[r2SCAN] GaAl5P3As3 [P3m1], +2% biaxial strain in the (0001) plane, other dimensions held: min. optical phonon freq. at Γ (imag. as negative) = 52.72 cm-1, relative permittivity ε_r (electronic contribution, averaged over directions) = 8.306, long-wavelength refractive index n_∞ averaged over polarisation directions = 2.882
[HSE06@PBE] InAl2N3 [Cc], -2.25% biaxial strain in the (001) plane, other dimensions held: calculated electronic band gap = 3.6 eV
[PET-OMAD-S (machine-learned potential)] 8H-ZnS: V/N = 19 A^3/atom; vs experimental value: volume 19.71 Å³/atom (8-layer polytype, diffraction)
[PET-OMat-S (machine-learned potential)] LiMg6MnO8 [P4/mmm], biaxial ε_∥ = +1%, (100) plane: strain energy = 1.632 meV per atom, average in-plane stress (tensile positive) = 2.601 GPa
[r2SCAN] SrZn2PAs [P4mm]: formation enthalpy = -0.7 eV per atom
[PBEsol] CaMg2Br6, sheet: IP = 7.4 eV
[mBJ] K2HgTiTe4 [I-42m], biaxial ε_∥ = -1.5%, (001) plane: calculated min. direct gap = 1.546 eV
[MACE-MPA-0+D3(BJ) (machine-learned potential)] LaLuAl2O6 [R32] (remark: without LO-TO splitting): maximum zone-center phonon frequency (no LO-TO splitting) = 765 cm-1
[PET-MAD-S 1.6+D3(BJ) (machine-learned potential)] SmSI-type HfNCl, biaxial ε_∥ = +1.5%, (0001) plane: strain energy = 5.966 meV per atom, average in-plane stress (tensile positive) = 3.651 GPa
[vdW-DF] SnWS3Se [P3m1]: V/N = 24 A^3/atom
[PET-OMat-S (machine-learned potential)] Ti2Co3Al3 [P-4m2], +0.75% biaxial strain in the (001) plane: V/N = 13 A^3/atom
[rigid-ion Morse (force field)] geikielite (MgTiO3), under an applied pressure of 5 GPa: min. optical phonon freq. at Γ (imag. as negative) = 230.2 cm-1
[PBEsol] IrRhCo2 [R-3m], strained +2.25% in shear between [0001] and [1-100]: DOS near E_F (about ±0.2 eV) = 1.386 states/eV per atom, mean carrier speed at the Fermi energy = 3.569 10⁵ m/s, spin polarization around the Fermi energy = -17.33 %, largest on-site spin moment = 1.743 μB, strain energy = 2.300 meV per atom, shear stress τ = 2.703 GPa
[PBEsol] Hf2Zr2SnS10 [P-3m1] (remark: doubtful: it includes the strain energy of another functional's geometry): formation enthalpy = -1.4 eV per atom
[MACE-MPA-0 (machine-learned potential)] epsilon-FeSi: V/N = 11 A^3/atom
[rev-vdW-DF2] Sn2Ga2S5 [P-3m1], cell parameters taken from Ge2Ga2S5: DOS near E_F (about ±0.2 eV) = 0.173 states/eV per atom
[AM05] Cs5RbI6 [P2/m]: m_e* = 0.30 m_0
[Tersoff (force field)] C2Si [P3m1], biaxial ε_∥ = -3.6%, (0001) plane: V/N = 9 A^3/atom
[PBE+D3(BJ)] ScTaCl8 [P2] (remark: doubtful): lattice constant b = 7.294 Å, lattice constant c = 6.245 Å
[PBE] BaGe [Cmcm], -2% uniaxial strain along [001]: V/N = 34 A^3/atom; vs experimental value: unstrained BaGe (Cmcm): volume 32.45 Å³/atom (diffraction)
[SevenNet-0+D3(BJ) (machine-learned potential)] Cd2Zn2S3Se [R3m], +3% strain along [0001], no Poisson relaxation: strain energy = 7.006 meV per atom, stress along the uniaxial loading direction (positive for tension) = 3.220 GPa
[SevenNet-0 (machine-learned potential)] FePd [Pm-3m] (remark: not the ground state): energy relative to the CuPt-type phase = 50.57 meV per atom
[GFN1-xTB (tight binding)] TiO2(B) [C2/m], -2% uniaxial strain along [010]: V/N = 11 A^3/atom; vs experimental value: unstrained TiO2 (P42/mnm): volume 10.41 Å³/atom (diffraction)
[PBEsol] Pb2SSe [C2/m]: G_VRH = 31.23 GPa, Young's modulus (Voigt–Reuss–Hill average) = 79.16 GPa, Voigt-Reuss-Hill Poisson ratio ν_VRH = 0.267, v_L (polycrystal) = 3.491 km s⁻¹, aggregate shear-wave velocity V_S = 1.967 km s⁻¹
[r2SCAN+SOC] YInF6 [P4/mmm], biaxial ε_∥ = -0.75%, (110) plane: strain energy = 0.961 meV per atom, average in-plane stress (tensile positive) = -1.058 GPa
[PBE] WReCo2P2 [Pmn2_1]: DOS near E_F (about ±0.4 eV) = 0.700 states/eV per atom
[PET-OMAD-S (machine-learned potential)] Al3InP4 [P-43m], +1% strain along [001], no Poisson relaxation: strain energy = 0.771 meV per atom, stress along the uniaxial loading direction (positive for tension) = 1.123 GPa
[MS2] TaSe2, sheet: DOS near E_F (about ±0.2 eV) = 0.777 states/eV per atom
[LDA] In2Ga2Bi3F3 [R3]: formation enthalpy = -0.9 eV per atom
[SCAN] Zr3Hf3N8 [R-3m]: calculated min. direct gap = 1.236 eV
[HSE06] HfSiC2 [P3m1]: calculated electronic band gap = 1.9 eV
[LDA] PbGeSSe [Pmc2_1], biaxial ε_∥ = -0.5%, (010) plane: calculated min. direct gap = 0.893 eV